When Al6P2AsSb3 (space group No. 156) (+1.5% biaxial strain in the (11-20) plane) is calculated with r2SCAN+D3(BJ), the theoretical band gap is 0.58 eV.

When Bi2Ba3O8 (space group No. 166) is calculated with DFT-PBEsol (remark: without LO-TO splitting), the highest zone-center phonon is 669 cm⁻¹.

We ran DFT-PBEsol on ordered AlP0.5Sb0.5 (space group No. 122) and found that its formation energy is -0.32 eV per atom.

We ran DFT-PBEsol on Ca2CdAl7 (space group P4mm) and found that its density of states within about 0.2 eV of the Fermi level is 0.220 states/eV per atom, its shear modulus (Hill average) is 32.76 GPa, its Young's modulus (Hill average) is 83.00 GPa, its elastic constant C11 is 87.03 GPa, its elastic constant C12 is 44.77 GPa and its elastic constant C13 is 34.25 GPa.

We ran DFT-PBEsol on ordered Sn0.5Ge2.5C (space group No. 160) (remark: without LO-TO splitting) and found that its highest zone-center phonon is 878 cm⁻¹.

We ran DFT (LDA) on Pd2Ni3Co (space group No. 156) (on the lattice of CoNi3Cu2) and found that its magnetic moment is 0.62 μB per atom.

When stannite CdAg2GeSe4 is calculated with DFT-PBEsol, the theoretical band gap is 0.00 eV.

When RhNaSe2 (space group No. 166) is calculated with DFT (LDA) (remark: doubtful), the mean electronic relative permittivity is 15.36 and the long-wavelength refractive index (mean over directions) is 3.920.

When SnPb2GeP4 (space group No. 82) is calculated with mBEEF (remark: doubtful: it relaxed to a cell whose proportions differ from the given one's by over 8%), the formation energy is 0.15 eV per atom.

We ran PET-OMat-S (machine-learned potential) on AlCaSi (space group No. 63) and found that its volume is 21.0 Å³ per atom.

We ran DFT-r2SCAN on Mg4PbSeTe4 (space group No. 139) (at 4 GPa) and found that its lowest optical phonon at the zone centre (negative if imaginary) is 34.40 cm⁻¹.

We ran DFT-PBEsol on SnZr6Mg (space group No. 187) (remark: without LO-TO splitting) and found that its highest zone-center phonon is 266 cm⁻¹.

We ran mBEEF on Al4In3P4As3 (space group No. 160) and found that its formation energy is -0.50 eV per atom.

When delafossite CoPdO2 (space group No. 166) (+1% uniaxial strain along [0001]) is calculated with DFT-r2SCAN, the phonon-limited resistivity at 300 K is 4.9 μΩ cm. As measured, unstrained CoPdO2 (delafossite, R-3m) has a resistivity of 2.6 μΩ cm (in the basal plane, 300 K, transport).

When Rh3ScB2 (space group No. 191) is calculated with DFT-HSE06, the elastic constant C33 is 362.3 GPa, the elastic constant C44 is 127.9 GPa, the Poisson's ratio (Hill average) is 0.289, the longitudinal speed of sound in a polycrystal is 6.908 km/s, the transverse speed of sound in a polycrystal is 3.760 km/s and the elastic Debye temperature is 539.6 K.

We ran DFT-HSE06 on D022 Al3Nb (space group No. 139) and found that its density of states within about 0.4 eV of the Fermi level is 0.125 states/eV per atom.

We ran r2SCAN+rVV10 on Sn2Mn2Y (space group No. 69) (remark: doubtful: the cells may be in different spin or electronic states, so their differences needn't come from the stated change) and found that its volume is 22.2 Å³ per atom.

When NbTaBaO6 (space group No. 8) (-0.75% uniaxial strain along [001]) is calculated with DFT-r2SCAN, the volume is 15.6 Å³ per atom.

When SnGeS2Se2 (space group No. 12) is calculated with rVV10, the volume is 23.8 Å³ per atom.

We ran HISS on ZnZrMg (space group No. 129) and found that its theoretical band gap is 0.00 eV.

We ran DFT (LDA) on Zr3SnSTe7 (space group No. 156) (-3.6% biaxial strain in the (0001) plane, other dimensions held) and found that its density of states within about 0.4 eV of the Fermi level is 0.417 states/eV per atom.

We ran r2SCAN+D3(BJ) on Nb4C2SeSTe2 (space group No. 8) (+0.5% biaxial strain in the (100) plane) (remark: without LO-TO splitting) and found that its highest zone-center phonon is 588 cm⁻¹.

When Ga2BaSeSTe2 (space group No. 40) is calculated with DFT-r2SCAN, the highest zone-centre vibration of the computed cell is 338.1 cm⁻¹ and the energy of mixing from BaGa2Se2Te2 and BaGa2S2Te2 in the Cccm structure is 0.923 meV/atom.

When La2TeS (space group R3m) is calculated with r2SCAN+SOC (remark: doubtful: the average over energy may be far from the value at the Fermi level itself, and can even change the other way), the density of states within about 0.2 eV of the Fermi level is 0.184 states/eV per atom.